Computed values

PBEsol predicts that Ba2SrCaTi4O12 (I4/mmm, tetragonal) (remark: doubtful: the cell and its end members may not have kept one structure) has an energy of mixing from BaSrTi2O6 and BaCaTi2O6 in the P4/mmm structure of 0.860 meV/atom.

r2SCAN predicts that substitutional I on the S site (next to 1 Pt and 2 Zr) in a sheet of ZrPtS2Se2 (25% I-doped) has a height between the outermost atoms of 4.032 Å, a mean distance from the doped site to its 3 nearest neighbours of 3.173 Å and a change in area per atom of 0.174 %.

HSE06@PBE predicts that a neutral Se vacancy (site 2 of 6) in a sheet of Bi3SbSe6 (20-atom cell) (remark: doubtful) has an ionization energy of 5.10 eV.

rev-vdW-DF2 gives BN (P-6m2) a lattice constant a of 2.513 Å, a lattice constant c of 6.496 Å, a density of 2.320 g/cm³, a mean distance to the nearest neighbour of 1.451 Å and a mean spacing of the layers of 3.248 Å. Measurements on it find a = 2.504, c = 6.674 Å (α-BN, graphite type). Measurements on BN (phase not stated) find a density of 2.27 g/cm³ (theoretical full density, non-cubic form).

PBE predicts that a neutral S monovacancy in lautite (CuAsS) (24 atoms per supercell, pure elements as reference) has a defect formation energy of 1.73 eV.

SevenNet-l3i5 (machine-learned potential) predicts that Hf3ZrV2Re6 (P3m1, trigonal) has a bulk modulus of 232 GPa.

PBE gives NiCuAl2 (P4/mmm, tetragonal) a density of states within about 0.2 eV of the Fermi level of 0.239 states/eV per atom, a mean Fermi velocity of 8.937 10⁵ m/s, a shear modulus (Hill average) of 61.61 GPa, a Young's modulus (Hill average) of 160.7 GPa, an elastic constant C11 of 175.9 GPa and an elastic constant C12 of 117.8 GPa.

PBE+D3(BJ) gives NiTe2 (C2/m, monoclinic) a volume of 21.8 Å³/atom. Experiment gives NiTe2 (P-3m1) a volume of 22.94 Å³/atom (diffraction).

LDA gives a CoFe(110) slab (Pm-3m, cubic) (6.0 Å thin film) a work function of 4.91 eV.

PBE predicts that neutral antisite Ta on the Ti sublattice in TiTaSi2 (Immm, orthorhombic) (+1% biaxial epitaxial strain on (010) (ordered-phase indexing), 32-atom simulation cell) has a mean outward shift of the defect site's first shell of neighbours of 0.029 Å and a largest shift of a host atom of 0.062 Å.

PBE gives a (010) thin film of ZrO2 (thickness: approx. 8 Å) a lattice constant a of 5.176 Å, a lattice constant b of 5.364 Å, a mean distance to the nearest neighbour of 2.030 Å and a height between the outermost atoms of 6.870 Å.

MACE-MPA-0 (machine-learned potential) gives Cd2GeSiO6 (R3) a shear modulus (Hill average) of 54.63 GPa, a Young's modulus (Hill average) of 146.4 GPa, an elastic constant C11 of 304.7 GPa, an elastic constant C12 of 131.1 GPa, an elastic constant C13 of 73.40 GPa and an elastic constant C33 of 231.8 GPa.

r2SCAN gives a sheet of Y2C2IBr (Cm) (1 layer) (remark: doubtful) a work function of 4.34 eV.

PBE gives ordered W0.5Mo0.5O3 (P4cc, tetragonal) a calculated widest gap near the Fermi level of 0.867 eV and a calculated gap between filled and empty levels of 0.867 eV.

BLYP predicts that a neutral Ni monovacancy in Pt3NiAl4 (R3, rhombohedral) (32 atoms per supercell, pure elements as reference) (remark: doubtful: it includes the strain energy of another functional's geometry) has a defect formation energy of 0.67 eV.

r2SCAN gives Nb substituting for Ta in a sheet of TaIrTe4 (25% Nb) an electron affinity of 4.54 eV.

PBEsol predicts that an ordered Ta0.5Nb0.5C(010) slab (C2/m, monoclinic) (7.9 Å thin film) has a surface energy of 3.59 J/m2.

PBEsol gives InGaAlAs3 (Imm2, orthorhombic) a lattice constant a of 4.107 Å, a lattice constant b of 4.113 Å and a lattice constant c of 17.46 Å.

r2SCAN predicts that a NbPSe(100) slab (Immm, orthorhombic) (5.1 Å thin film) has a calculated band gap of 0.00 eV.

LDA predicts that Ge3Si3N8 (Imm2) has an energy of formation of -0.98 eV/atom.

PET-OMat-S (machine-learned potential) gives AlGa5PAs2Sb3 (Pm, monoclinic) an energy of formation of -0.23 eV/atom.

WC gives a sheet of SnPb3Te2Se2 (remark: doubtful) an electron affinity of 3.39 eV.

PBE predicts that InTe (Fm-3m, cubic) has a density of states within about 0.2 eV of the Fermi level of 0.498 states/eV per atom and a mean Fermi velocity of 9.333 10⁵ m/s.

HSE06@PBE gives a zinc-blende Si0.5Ge0.5(110) slab (H-terminated 9.9 Å slab) an electron affinity of 3.16 eV.

r2SCAN predicts that GaAl3As3Bi (R3m) has a lattice constant a of 4.127 Å, a lattice constant c of 40.60 Å, a density of 4.861 g/cm³, a mean distance to the nearest neighbour of 2.489 Å and a shortest distance between two atoms of 2.457 Å.

PBE predicts that a neutral Ag monovacancy in Au3Ag (R-3m, rhombohedral) (simulation box of 32 atoms) (remark: doubtful) has a density of states within about 0.4 eV of the Fermi level of 0.336 states/eV per atom.

PBE+D3(BJ) predicts that a two-dimensional structure of TaSnS4 (P2/m, monoclinic) (number of layers: 2) has a mean distance to the nearest neighbour of 2.485 Å, a height between the outermost atoms of 8.582 Å and a mean spacing of the layers of 5.670 Å.

HSE06 predicts that a (111) thin film of CaF2 (thickness: approx. 9 Å) has an electron affinity of 1.05 eV.

PBE gives PbSnSSe (Pmm2) a lattice constant a of 4.249 Å, a lattice constant b of 6.035 Å and a lattice constant c of 4.408 Å.

revPBE+D3(BJ) predicts that substitutional Al on the In site (site 3 of 3) in ordered In0.75Ga0.25S (P3m1, trigonal) (1 out of 12) (remark: doubtful: it includes the strain energy of another functional's geometry) has a substitution energy of -0.72 eV.

LDA predicts that a GaAlNP(11-20) slab (R3m, rhombohedral) (10.3 Å thin film) has an electron affinity of 4.43 eV.

PBEsol gives La2ScAlO6 (Cm, monoclinic) a mean distance from Sc to its 5 nearest neighbours of 2.049 Å and a mean distance from Al to its 5 nearest neighbours of 1.925 Å.